Simulation summary

vdW-DF2 predicts that a (100)-oriented surface of tetragonal MgAuZn2 in I4/mmm (10.1 Å film) has a DOS near EF (about ±0.2 eV) of 0.360 states/eV per atom.
PET-OMat-S (machine-learned potential) gives tetragonal Ba2RhAgN in P4/mmm a VRH shear modulus G of 25.94 GPa, a VRH Young's modulus of 66.95 GPa, a C11 of 85.46 GPa, a C12 of 16.27 GPa, a C13 of 26.36 GPa and a C33 of 216.5 GPa.
rVV10 predicts that rhombohedral Sn3Se4 in R-3m has an incompressibility of 39 GPa.
TPSS gives a neutral Ga vacancy defect (VGa) (site 1 of 2) in monoclinic InGa2Al3Sb6 in Pm (48-atom cell) a calculated widest band gap in the vicinity of the Fermi level of 0.655 eV and a calculated gap between the highest occupied and lowest unoccupied levels of 0.000 eV.
r²SCAN predicts that a substitutional Ir impurity at the Co site (IrCo) (site 1 of 7) in trigonal Rh5Co7 in P3m1 (4.76% Ir) has a DOS near EF (about ±0.4 eV) of 0.939 states/eV per atom, a DOS spin polarization near EF of -31.02 %, a total spin moment per cell of 48.53 Bohr magnetons and a largest local magnetic moment (spin contribution) of 2.192 Bohr magnetons.
HLE16 gives a (110)-oriented surface of monoclinic lutetium pyrogermanate in C2/m (5.4 Å film) an ionisation energy of 8.2 eV.
GGA-PBEsol gives hexagonal Hf4AuC2P in P-6m2 a DOS near EF (about ±0.2 eV) of 0.413 states/eV per atom.
MS1 predicts that triclinic Sn2SiGeS4Se4 in P-1 has a calculated bandgap energy of 0.4 eV.
r²SCAN predicts that monoclinic AlGa3N3P in Pm has an average volume per atom of 13 A^3/atom.
N12 predicts that a (11-20)-oriented surface of rhombohedral Ti3AgTe6 in R-3 (13.1 Å film) has a DOS near EF (about ±0.2 eV) of 0.538 states/eV per atom.
r2SCAN+SOC predicts that a (001)-oriented surface of tetragonal NbMo2 in I4/mmm (19.1 Å film) has an electron work function of 3.8 eV.
HSE06 gives a substitutional N impurity at the Se site (NSe) in a sheet of SbSeCl (1 in 10) (remark: doubtful) an ionisation energy of 6.5 eV.
HISS predicts that a (11-20)-oriented surface of rhombohedral Ga2Al2NP3 in R3m (3.7 Å film) has an ionisation energy of 6.6 eV.
WC gives a substitutional Ba impurity at the Sr site (BaSr) in cubic STO in Pm-3m (1 in 8) (remark: doubtful: it includes the strain energy of another functional's geometry) a substitution energy of 0.3 eV.
r²SCAN predicts that ThSi2 in P6/mmm has a length of lattice vector a of 4.113 Å, a unit-cell edge length c of 4.178 Å, a mass per unit volume of 7.821 g cm⁻³, a mean nearest-neighbour distance of 2.637 Å and a shortest nearest-neighbor distance of 2.374 Å. As measured, it has a = 3.985, c = 4.22 Å (diffraction) and a density of 7.828 g/cm³ (hexagonal, X-ray).
HSE06 predicts that a (100)-oriented surface of tetragonal Hf4TiC5 in I4/m (3.6 Å film) (remark: doubtful: it includes the strain energy of another functional's geometry) has a surface formation energy of 2.6 J/m^2.
HSE06 gives chalcopyrite copper aluminum diselenide in I-42d a C44 of 41.40 GPa, a VRH Poisson's ratio of 0.314, a longitudinal sound velocity vl (polycrystalline) of 4.844 km s⁻¹, a transverse wave speed cT in a polycrystalline solid of 2.522 km s⁻¹ and a ΘD (elastic) of 300.9 K.
HSE06 predicts that a substitutional Mn impurity at the Ti site (MnTi) in cubic Ti3Zn3N in Fd-3m (1 in 12) (remark: doubtful) has a substitution energy of 1.2 eV.
rev-vdW-DF2 predicts that W6S8Te3Se in Cm has a heat of formation of -0.6 eV atom⁻¹.
r²SCAN predicts that Cu substituting for Si in Nb5Si3 in P63/mcm (1 in 12) has a DOS near EF (about ±0.4 eV) of 0.608 states/eV per atom.
GGA-PBEsol predicts that a 2D form of monoclinic NbCrS5 in P21/m (2 layers) has a DOS near EF (about ±0.2 eV) of 0.309 states/eV per atom, a DOS spin polarization near EF of 64.43 % and a largest local magnetic moment (spin contribution) of 2.918 Bohr magnetons.
MS-PBEl predicts that hexagonal Pd3In in P63/mmc (remark: doubtful: it includes the strain energy of another functional's geometry) has a heat of formation of -0.4 eV atom⁻¹. Experiment gives Pd3In (I4/mmm) a formation enthalpy of -212.6 kJ/mol, or -0.5509 eV/atom (powder, 320 K, liquid-tin solution calorimetry).
DD-RSH-CAM predicts that neutral Cd on the Zn site (CdZn) in trigonal Cd5ZnSe2Te4 in P3m1 (48-atom cell) has a calculated widest band gap in the vicinity of the Fermi level of 1.416 eV and a calculated gap between the highest occupied and lowest unoccupied levels of 1.416 eV.
GGA-PBEsol predicts that a (100)-oriented surface of tetragonal Nb2Rh in I4/mcm (9.3 Å film) has a DOS near EF (about ±0.2 eV) of 1.123 states/eV per atom.